[PBEsol with the coupling to phonons] Ni3CdN (space group Pm-3m): electronic specific heat coefficient γ = 12.08 mJ/(mol K²)
[r2SCAN] tellurium dioxide (space group P212121, orthorhombic): r2SCAN high-frequency relative permittivity = 4.79 [experimental value: TeO2 (alpha, tetragonal paratellurite, P41212): electronic permittivity = 5.38 (single crystal, along c, 300 K, FT-IR reflectance)]
[LDA] B2 LuAu: ΔEf = -0.9 eV/atom
[PBE] Li2IrAs (space group F-43m): cell volume per atom = 13 Å³/atom
[r2SCAN] LiMoCrAl5 (space group P4/mmm, tetragonal): ΔEf = -0.2 eV/atom
[phonons alone in r2SCAN, at 300 K] YAuSn (space group P63mc): electron λ_mfp (300 K, r2SCAN) = 44.5 nm
[PBEsol, Reuss's bound at 300 K] Th5Sb4 (space group P63/mcm): PBEsol Reuss bulk modulus KR at 300 K = 87.1 GPa
[PBE against the same mixture] BiSn2Te2 (space group R3m), compare: mixture: PBE energy relative to the mixture of competing phases = 149 meV per atom
[r2SCAN+D4] LuSI (space group Pmmn, orthorhombic): ε(0) = 9
[r2SCAN] MgBe2F6 (space group C2): net spin moment = 0.0 μB per atom
[r2SCAN+rVV10] lead fluorobromide (space group Pnma, orthorhombic): ΔEf = -1.9 eV/atom
[r2SCAN+rVV10] BaAsO2I (space group Ama2): cell volume per atom = 23 Å³/atom